Simulation summary

Pd2LaCaAs2 (P-3m1), +3.6% strain along the [11-20] axis, no transverse cell relaxation by r2SCAN -> computed bandgap 0.0 eV
NiCaF6 (R-3), +3% [1-100] uniaxial strain by r2SCAN -> average volume per atom 13 Å³ per atom
NiCo7Ti4 (P2/m), at 10 GPa by HSE03 -> density of electronic states g(E) within roughly 0.4 eV on either side of the Fermi level 0.937 states/eV per atom
Zn2PdLaCa (Imm2), +2.4% (100) biaxial strain, out-of-plane dimension fixed by HSE06 -> lowest zone-center optical phonon frequency (negative if imaginary) 69.37 cm-1
wurtzite BP, +1.5% isotropic strain within the (10-10) plane by LDA -> computed bandgap 0.9 eV [experiment: unstrained BP (F-43m): band gap 2.0 eV (300 K)]
Al3BN4 (P-43m), at 6 GPa by PBEsol -> lowest zone-center optical phonon frequency (negative if imaginary) 331.9 cm-1, orientationally averaged electronic relative permittivity ε_r,∞ 4.851, directionally averaged long-wavelength refractive index 2.203, birefringence (n_e − n_o) 0.000
LaAgF4 (P4/mmm) by PBEsol -> electron effective mass m* 0.56 m₀
Sn2GeSi9 (P3m1) by r2SCAN -> average volume per atom 23 Å³ per atom
Sb4AlNAs4 (I-4), -1% [110] uniaxial strain by PET-OMAD-S (machine-learned potential) (remark: doubtful: the cells may differ in a second way, such as a distortion that only some of them made, so their differences needn't come from the stated change) -> lowest zone-center optical phonon frequency (negative if imaginary) 51.97 cm-1
ZnPtIrMg (F-43m) by PBEsol -> bulk modulus K 182 GPa
GaIn4P2As3 (Imm2), +2% biaxial strain in the (001) plane by r2SCAN -> computed bandgap 0.4 eV
SiSn (Pmna) by GFN1-xTB (tight binding) -> average volume per atom 26 Å³ per atom